First-principles data

HSE predicts that antiperovskite Ti3AlN has a computed band gap of 0.00 eV.

HSE gives Mg2NiZn (Fm-3m, no. 225) a computed band gap of 0.00 eV.

HSE gives CaY2SnO6 (R3, no. 146) (+4.5% biaxial strain in the (10-10) plane, other dimensions held) a computed band gap of 4.77 eV.

GGA-PBEsol gives Ti4Si3Pd (P4/mmm, no. 123) a computed band gap of 0.00 eV.

HSE12s predicts that Mg4GeS2O3 (Cm, no. 8) has a computed band gap of 2.97 eV.

GFN1-xTB (tight binding) predicts that B3AlP3As (Amm2, no. 38) (at 3 GPa) has a computed band gap of 0.00 eV.

Hartree-Fock gives CaGaAlSe2S2 (P21) a computed band gap of 8.74 eV.

HSE gives AgMnInTe3 (P1, no. 1) (+1.5% biaxial strain in the (100) plane) a computed band gap of 1.24 eV.

revM11 gives pentafluorophosphorane (P6_3/mmc, no. 194) (at 1 GPa) a computed band gap of 15.84 eV.

evGW0@r2SCAN gives Sr2ZnO3 (Immm, no. 71) (on the lattice of Ca2ZnO3) a computed band gap of 5.09 eV.

GGA-PBEsol predicts that PtZnIn2 (P6_3/mmc, no. 194) has a computed band gap of 0.00 eV.

Experimentally, unstrained Si3N4 (cubic spinel, Fd-3m) has a band gap of 4.8 eV (powder, soft X-ray absorption and emission spectroscopy). r²SCAN gives β-trisilicon tetranitride (+3.38% shear strain between [0001] and [1-100]) a computed band gap of 4.99 eV.

DFT-LDA predicts that magnesium boronitride (P4/mmm, no. 123) (+3.6% shear strain between [110] and [001]) has a computed band gap of 0.34 eV.

rVV10 predicts that SrGaB2O6 (R-3, no. 148) has a computed band gap of 0.00 eV.

In the lab, unstrained Ni3Al (Cu3Au type, Pm-3m) shows a band gap of 0 eV (a metal, no gap). HSE gives γ′-trinickel aluminide (-0.8% biaxial strain in the (001) plane) a computed band gap of 0.00 eV.

r2SCAN+D3(BJ) predicts that ordered Cs2S0.5Te0.5 (R-3m, no. 166) has a computed band gap of 2.16 eV.